DFT results

| compound | space group | system | theory | remark | result | observed |
|---|---|---|---|---|---|---|
| NbW3Mo2 | Imma | (110)-oriented surface, slab thickness = 4.0 Å | DFT-r2SCAN | - | E_surf 3.31 J/m2 | - |
| Mg4IrPdGe2 | P-6m2 | - | SevenNet-l3i5 (machine-learned potential) | - | bulk modulus B0 87 GPa | - |
| CsTlCu2Cl4 | I222 | (010) surface, 11.9 Å film | vdW-DF2 | doubtful: it includes the strain energy of another functional's geometry | E_surf 0.17 J/m2 | - |
| Cs2MnF2Cl4 | I4/mmm | neutral Mn monovacancy (VMn), supercell size: 36 atoms | DFT-PBEsol | doubtful: the moment doesn't fit the electron count, so bands are partly filled on this k-mesh | net spin magnetisation per cell 10.18 μ_B; largest single-site spin moment (m_max) 2.522 μ_B | - |
| Fe6CoPt | P4/mmm | Fe-site Mn (MnFe) (site 3 of 3), 4.17% Mn doping | DFT-PBEsol | - | DOS within ~0.4 eV of EF 0.831 states/eV per atom; near-EF spin polarization -27.47 %; net spin magnetisation per cell 72.57 μ_B; largest single-site spin moment (m_max) 2.769 μ_B | - |
| As2SSe2 | C2/m | Se-site Cl (ClSe) (3-fold site), 1/12 substitution | r²SCAN+D3(BJ) | - | net spin magnetisation per cell 1 μ_B; largest single-site spin moment (m_max) 0.177 μ_B | - |
| TiNbGaAl | Pmmm | Pb substituting for Ga, 1 in 8 | DFT-r2SCAN | - | DOS within ~0.4 eV of EF 0.518 states/eV per atom | - |
| LaYAl2O6 | Imm2 | - | mBJ | - | reciprocal of the direction-averaged inverse hole effective mass 1.797 m_0 | - |
| Pt5Cu | Cmmm | (010)-oriented surface, slab thickness = 5.8 Å | DFT-PBEsol | - | E_surf 2.14 J/m2 | - |
| Pt2Ni3CuAl6 | Amm2 | neutral Ni-on-Al antisite (next to 6 Al, 2 Cu, 2 Ni and 4 Pt), 24-atom cell | DFT-r2SCAN | - | DOS within ~0.4 eV of EF 0.401 states/eV per atom | - |
| NbAu2 | I4/mmm | neutral Au-on-Nb antisite defect (AuNb), supercell size: 27 atoms | DFT-PBEsol | - | DOS within ~0.4 eV of EF 0.666 states/eV per atom | - |
| Mg6InGa5 | C2/m | neutral Ga vacancy (site 3 of 3), 24-atom cell, from the pure elements | TM | doubtful: it includes the strain energy of another functional's geometry | formation energy E_f 1.09 eV | - |
| ordered Cs2Rb2Zn0.5Hg0.5Bi2 | C2/m | - | r²SCAN+SOC | - | reciprocal of the direction-averaged inverse hole effective mass 1.341 m_0; E_mix (ref. Cs2Rb2HgBi2 and Cs2Rb2ZnBi2, both R-3m) 0.488 meV per atom | - |
| Ca2Pt4CuGe3 | P-4m2 | neutral Cu-on-Ge antisite defect (CuGe) (4-fold site), 30-atom supercell, referenced to the pure elements | r²SCAN+SOC | doubtful: it includes the strain energy of another functional's geometry | formation energy E_f 0.91 eV | - |
| Sr5Pt2Sn | Fmmm | Pt-site Ag (AgPt), 1/8 substitution | DFT-HSE06 | - | DOS within ~0.4 eV of EF 0.507 states/eV per atom | - |
| TiTa2Te4 | C2/m | (110) surface, 3.5 Å film | optPBE-vdW | - | work function 4.33 eV | - |
| Sc5Ru4Rh | P4/mmm | (110)-oriented surface, slab thickness = 6.7 Å | HISS | - | work function 4.26 eV | - |
| Zr2Sn3S5Se5 | P3m1 | neutral Zr monovacancy (VZr) (next to 3 S and 3 Se), 45-atom supercell, referenced to the pure elements | HSE06+D3(BJ) | doubtful: it includes the strain energy of another functional's geometry | formation energy E_f 7.26 eV | - |
| FeTeO3F | P21/c | (001)-oriented surface, slab thickness = 6.2 Å | r²SCAN+rVV10 | not the ground state | electron affinity χ 4.47 eV | - |
| YHfGe | P4/nmm | Hf-site Sc (ScHf), 1/8 substitution | DFT-HSE06 | - | substitution energy E_sub -0.20 eV | - |
| Sr6RhSb2 | P-62m | - | DFT-PBEsol | - | elastic stiffness coefficient c33 54.35 GPa; elastic stiffness coefficient c44 14.63 GPa; Poisson's ratio from the Hill-averaged bulk and shear moduli 0.294; vL (polycrystal) 3.344 km s⁻¹; isotropic aggregate VS 1.807 km s⁻¹; θD from the mean sound velocity 186.1 K | - |
| Si3GeSn2 | P3m1 | neutral Si monovacancy (VSi) (site 6 of 6), 36-atom supercell, referenced to the pure elements | vdW-DF3-opt1 | doubtful: it includes the strain energy of another functional's geometry | formation energy E_f 1.16 eV | - |
| PtGe2 (platinum digermanide) | Pnnm | Pt-site Ag (AgPt), 1/8 substitution | WC | - | DOS within ~0.4 eV of EF 0.340 states/eV per atom | - |
| In3As2Sb | P-3m1 | neutral In-on-As antisite, 24-atom cell, from the pure elements | DFT (LDA) | - | formation energy E_f 0.49 eV | - |
| Ti3CrN4 | R-3m | (11-20)-oriented surface, slab thickness = 5.9 Å | DFT-HSE06 | - | magnetization M 0.33 μB per atom | - |
| Y3Au4Ga2 | C2/m | - | r²SCAN+SOC | doubtful: it includes the strain energy of another functional's geometry | formation energy per atom -0.93 eV atom⁻¹ | - |
| VO2 (vanadium(IV) oxide) | P-1 | (100)-oriented surface, slab thickness = 4.6 Å | PBEsol+DMFT | - | computed bandgap 0.68 eV | bulk VO2 (P-1): band gap 0.6 eV (infrared micro-reflectance and micro-ellipsometry) |
| CsAlTe2 | C2/c | - | DFT-PBEsol | - | wavenumber of the lowest-lying optical phonon at the Brillouin zone centre (negative if imaginary) 23.43 cm^-1 | - |
| Ag8Si | C2/m | - | AM05 | doubtful | DOS within ~0.4 eV of EF 0.265 states/eV per atom | - |
| ordered In0.25Al0.75Te | P63mc | Te-site As (AsTe) (site 1 of 4), 1/24 substitution | r²SCAN+D3(BJ) | doubtful: the moment doesn't fit the electron count, so bands are partly filled on this k-mesh | net spin magnetisation per cell 0.556 μ_B; largest single-site spin moment (m_max) 0.082 μ_B | - |
| Y2Co12P7 | P-6 | Se substituting for P (site 1 of 3), 1 in 14 | DFT-r2SCAN | - | mean dopant-site bond length (CN = 3) 2.191 angstrom | - |
| AuHS | Aem2 | neutral S-on-Au antisite defect (SAu), supercell size: 48 atoms | r²SCAN+D3(BJ) | doubtful | net spin magnetisation per cell 0.223 μ_B; largest single-site spin moment (m_max) 0.077 μ_B | - |